Computed values

Zn₃MgS₂Te₂ (space group C2, #5) by DFT-r2SCAN => calculated band gap 2.21 eV
rhombohedral BiFeO3 (space group R3c), +2% biaxial strain in the (10-10) plane by PET-OMat-S (machine-learned potential) => energy relative to the unstrained cell 4.682 meV/atom, mean in-plane stress, positive in tension 2.779 GPa
In₂BaP₂ (space group R3̄m, #166) by PET-OMAD-S (machine-learned potential) => shear modulus (Hill average) 29.51 GPa, Young's modulus (Hill average) 73.96 GPa, elastic constant C11 96.40 GPa, elastic constant C12 24.03 GPa, elastic constant C13 28.82 GPa, elastic constant C33 93.30 GPa
HgV₃ (space group Pm3̄n, #223) by DFT-r2SCAN => density of states within about 0.2 eV of the Fermi level 0.883 states/eV per atom, spin polarisation near the Fermi level -13.78 %, largest spin moment on one atom 0.754 μB
SnIn₂S₅ (space group P1, #1) by DFT-r2SCAN => formation energy -0.55 eV/atom
BiLaRb₂Te₂S₂ (space group P2/m, #10) by DFT-HSE06 => volume 35.5 Å³/atom
PbBaSSe (space group R3m, #160) by DFT-HSE06 => formation energy -1.42 eV/atom
NiMnSe₂ (space group P4̄m2, #115) by rVV10 => density of states within about 0.2 eV of the Fermi level 0.666 states/eV per atom, mean Fermi velocity 2.450 10⁵ m/s, spin polarisation near the Fermi level 46.28 %, shear modulus (Hill average) 23.64 GPa, Young's modulus (Hill average) 61.19 GPa, elastic constant C11 114.4 GPa
Al₂InTe₃ (space group C2/m, #12) by DFT (LDA) (remark: doubtful: it includes the strain energy of another functional's geometry) => formation energy -0.30 eV/atom
CsH₂I (space group Pmmn, #59) by DFT-HSE06 => calculated band gap 5.49 eV
Ca₃NBi (space group P6₃/mmc, #194) by DFT-r2SCAN => volume 24.9 Å³/atom [measured: Ca3NBi (Pm-3m): volume 23.36 Å³/atom (diffraction)]
Ga₂CoFe (space group C2/m, #12) by PBEsol+SOC => calculated band gap 0.00 eV
NiSi₂ (nickel disilicide) (space group Fm3̄m, #225), ε_biax = +3.6% in the (111) plane by DFT-r2SCAN (remark: without LO-TO splitting) => highest zone-center phonon 332 cm-1
La₅Si (space group Cmmm, #65) by TM (remark: doubtful: it includes the strain energy of another functional's geometry) => formation energy -0.18 eV/atom
SnAgZn₂Pd₄ (space group P4/mmm, #123) by DFT-PBEsol => formation energy -0.42 eV/atom
W₄La₂SiGe₃C₂ (space group I4mm, #107), uniaxial strain ε = -0.8% along [110] by DFT-HSE06 => density of states within about 0.4 eV of the Fermi level 0.296 states/eV per atom, energy relative to the unstrained cell 1.318 meV/atom, uniaxial stress, positive in tension -3.275 GPa